Simulation summary

According to DFT (PBEsol), L12 Pd3Sn has an a of 3.976 Å, a theoretical density of 11.57 g/cm^3, a nearest-neighbor distance averaged over all atoms of 2.811 Å, a shortest Pd nearest-neighbour distance of 2.811 Å and a maximum first-shell bond length around palladium of 2.811 Å. Experimentally, it has a = 3.978 Å (ordered Cu3Au type). According to WC, GaAs in R-3m (remark: doubtful: it includes the strain energy of another functional's geometry) has an E − EZB of 135.0 meV/atom. At the rSCAN level, GeTiSe4 in Cmmm shows a mean density of states in a window of roughly ±0.2 eV centred on EF of 0.353 states/eV per atom. According to DFT (PBE), a nanosheet of Sn3ZnO4 (biaxially strained in plane by +3%) (remark: doubtful) has an electron affinity of 2.5 eV. According to rVV10, a sheet of GeSe has an IP of 4.8 eV. At the DFT (PBEsol) level, a sheet of SrHfTe6 shows a mean density of states in a window of roughly ±0.2 eV centred on EF of 0.365 states/eV per atom. At the DFT (PBEsol) level, tetragonal rutile SnO2 (+1.5% strain applied along the [100] axis) shows a c lattice constant of 3.199 Å, a theoretical density of 6.861 g/cm^3, a nearest-neighbor distance averaged over all atoms of 2.067 Å, a shortest O nearest-neighbour distance of 2.067 Å, a maximum first-shell bond length around oxygen of 2.069 Å and an average transverse strain of -0.566 %. As measured, unstrained SnO2 (P42/mnm) has a = 4.74, c = 3.187 Å (powder, room-temperature XRD). As measured, unstrained SnO2 (cassiterite, P42/mnm) has a density of 7 g/cm³ (synthetic). According to PET-OMat-S (machine-learned potential), FePdB2 in I-4m2 has a GH of 73.83 GPa, a Hill Young's modulus EH of 199.0 GPa, an elastic stiffness coefficient c11 of 305.9 GPa, an elastic stiffness coefficient c12 of 157.4 GPa, an elastic stiffness coefficient c13 of 195.8 GPa and an elastic stiffness coefficient c33 of 250.3 GPa. According to r2SCAN meta-GGA, LiAgO in F-43m has an energy relative to the R3m phase of 170.3 meV/atom. According to DFT (PBE), Sn2Ge3Te5 in C2/m has a volume per atom of 29 Å³ per atom. At the revPBE level, ordered CdSe0.75Te0.25 in P3m1 (under biaxial strain of +2.4% in the (0001) plane, other dimensions fixed) shows a calculated E_gap of 0.2 eV. According to DFT (PBEsol), ScTaNb2Mn2 in Imm2 has an a of 5.100 Å, a unit-cell edge length b of 5.400 Å, a c lattice constant of 6.913 Å, a theoretical density of 9.098 g/cm^3, a nearest-neighbor distance averaged over all atoms of 2.626 Å and a shortest Ta nearest-neighbour distance of 2.791 Å. According to AM05, Ta2Nb2CN3 in C2/m has a mean density of states in a window of roughly ±0.2 eV centred on EF of 0.305 states/eV per atom. According to DFT (PBE), YSc2InN4 in Cccm (remark: doubtful: it includes the strain energy of another functional's geometry) has an enthalpy of formation of -1.2 eV per atom. According to r2SCAN meta-GGA, AlCu in P-6m2 (+1% strain applied along the [1-100] axis) has a mean density of states in a window of roughly ±0.2 eV centred on EF of 0.224 states/eV per atom, a Fermi-surface average of vF of 8.510 10⁵ m/s, an E(ε) − E(0) of 0.478 meV/atom and an applied uniaxial stress (σ > 0 for tension) of 1.169 GPa. According to LDA+U, HfSiN2O in P21 has a volume per atom of 15 Å³ per atom. According to MACE-MPA-0 (machine-learned potential), TiWO5 in I4mm (under 9 GPa pressure) has a volume per atom of 17 Å³ per atom. According to PET-MAD-S 1.6 (machine-learned potential), Zr4CN3 in Pm-3m has a GH of 149.2 GPa, a Hill Young's modulus EH of 361.7 GPa, an elastic stiffness coefficient c11 of 484.1 GPa, an elastic stiffness coefficient c12 of 71.71 GPa, an elastic stiffness coefficient c44 of 119.9 GPa and an isotropic Poisson ratio (VRH) of 0.212. According to HSE03, a nanosheet of ordered WS0.5Se1.5 (remark: doubtful) has an electron affinity of 3.4 eV. According to RPBE+U, rutile TiO2 in P42/mnm (at 4.5 GPa) has a volume per atom of 11 Å³ per atom. Experimentally, TiO2 (P42/mnm) at ambient pressure has a volume of 10.41 Å³/atom (diffraction). According to rev-vdW-DF2, GaB5N4P2 in Amm2 has a calculated E_gap of 0.0 eV. At the DFT (PBE) level, CoPt2NiV4 in Pm shows a volume per atom of 13 Å³ per atom. According to SevenNet-l3i5 (machine-learned potential), Pb2HfZrO6 in P4/mmm (under 5 GPa pressure) has a volume per atom of 14 Å³ per atom. According to r2SCAN+rVV10, LaLuAl2O6 in I-42m has an average electron effective mass of 0.69 m₀.